hybrid DFT (HSE06) predicts that C12H17PS (#1) has a calculated least direct gap of 4.44 eV and a calculated band gap with spin-orbit coupling of 4.41 eV.
DFT (r2SCAN) gives the 119Sn Mössbauer parameters of Ca8IrSn2 (#12) an isomer shift against CaSnO3 or SnO2 (Sn) of 1.82 mm/s, a quadrupole splitting (Sn) of 0.58 mm/s, a field gradient Vzz (Sn) of -6.21 ×10²¹ V/m² and a field gradient's asymmetry (Sn) of 0.91.
r2SCAN+rVV10 gives LiPdH2F8 (P-1) an electron mass (at 5° from b) of 4.1 m_e, an electron mass (at 6° from the normal to the bc plane) of 19 m_e and an electron mass (at 3° from the normal to the ab plane) of 31 m_e.
DFT (r2SCAN) gives Rh2Pt9Au (#123) a resistivity times mean free path along worst axis of 7.96 ×10⁻¹⁶ Ω m² and a spin polarisation of current of 17 %.
DFT (r2SCAN) gives ordered Ta3W0.5Mo0.5 (#139) a shear modulus of 55.4 GPa, a Young's modulus of 153 GPa, a Poisson ratio of 0.38, a density of 16.3 g/cm³, a hydrostatic bulk modulus of 221 GPa and a universal anisotropy index of 0.09.
r2SCAN+rVV10 gives FrRbAs3 (#69) a distance to the next valence band of 0.69 eV.
r2SCAN shifted to the HSE06 gap gives ZnNi(CN)4 (#132) a refractive index at 589 nm (across c) of 1.62 and a refractive index at 589 nm (along c) of 1.75.
DFT (r2SCAN) gives AgTaF6 (#132) a volume of 14.7 Å³/atom. In experiments on AgTaF6 (P42/mcm), the volume is 14.98 Å³/atom (diffraction).